When the Mn-Co-Ga compound MnCo5Ga2 (space group No. 139) is calculated with PET-OMat-S (machine-learned potential), the V/N is 11.7 Å3/atom.

We ran HSE on I-site Zr (Zr_I) (site 2 of 4) in NaAuI4O12 (space group No. 1) (1-in-8 replacement) and found that its theoretical widest gap in the density of states around E_F is 1.803 eV, its theoretical occupied-unoccupied gap is 1.803 eV, its total spin magnetic moment of the cell is 1 μ_B and its max. atomic spin moment m_s is 0.305 μ_B. Measurements on undoped NaAuI4O12 (P1) find a band gap of 2.6 eV.

When the (101) surface of Ti5In4Al (space group P4/mmm) (11.6 Å film) is calculated with MS1, the DOS within ~0.2 eV of E_F is 0.821 states/eV per atom.

We ran r²SCAN on the (100) surface plane of cobalt manganese sulfide (CoMnS3) (space group No. 11) (11.3 Å thick film) and found that its DOS within ~0.2 eV of E_F is 0.260 states/eV per atom, its spin polarization P close to the Fermi level is 99.55 % and its max. atomic spin moment m_s is 3.743 μ_B.

We ran HSE on platinum tin selenide (PtSnSe) (space group No. 29) and found that its theoretical smallest direct gap is 0.840 eV and its hole conductivity effective mass (directional harmonic mean) is 0.367 mₑ.

We ran LDA on Rh-site Ru (Ru_Rh) in Y-Ir-Rh compound Y2Ir3Rh (space group No. 166) (1-in-4 replacement) (remark: doubtful: it includes the strain energy of another functional's geometry) and found that its substitution energy E_sub is 0.69 eV.

When the (010) surface plane of magnesium mercury telluride (MgHg2Te3) (space group No. 44) (6.9 Å thick film) is calculated with GGA-PBEsol, the theoretical energy gap is 1.28 eV.

We ran r²SCAN on Fe substituting for Cu in KCuF3 (space group Pm-3m) (1 in 7) and found that its max. atomic spin moment m_s is 4.109 μ_B.

We ran r2SCAN+rVV10 on a neutral B self-interstitial (B_i) in tungsten cobalt boride (W3CoB3) (space group No. 63) (42-atom host supercell, chemical potentials taken from the elemental phases) and found that its energy of formation is 3.91 eV.

When yttrium platinum germanide (YPt4Ge) (space group No. 51) is calculated with GGA-PBEsol, the lowest Γ-point phonon frequency excluding acoustic modes (imaginary reported as negative) is 47.37 cm-1.

When Ag-site Co (Co_Ag) in BaScAgS2Se (space group No. 63) (1-in-6 replacement) is calculated with GGA-PBEsol, the total spin magnetic moment of the cell is 2 μ_B and the max. atomic spin moment m_s is 1.570 μ_B.

When the (010) surface plane of bismuth aluminum telluride (BiAlTe3) (space group No. 11) (12.4 Å thick film) is calculated with LDA, the electron affinity (EA) is 4.33 eV.

We ran r²SCAN on the (001) surface of FeNi2 (space group I41/amd) (10.5 Å film) and found that its WF is 4.73 eV.

When Mg2Ga10B3N3P12 (space group P1) (close pair) is calculated with r²SCAN (remark: doubtful: the cells may differ in a second way, such as a distortion that only some of them made, so their differences needn't come from the stated change), the pair interaction energy (negative = attractive) is 1.842 eV.

When Sc-site Ca (Ca_Sc) (next to 5 S and 1 Se) in Sc4S5Se (space group No. 12) (dopant: Ca, 12.5%) is calculated with HSE, the theoretical widest gap in the density of states around E_F is 0.701 eV and the theoretical occupied-unoccupied gap is 0.000 eV.

We ran SevenNet-0 (machine-learned potential) on the (010) surface plane of Ti-Ru compound Ti3Ru (space group No. 63) (8.8 Å thick film) and found that its surface energy γ is 1.68 J/m2.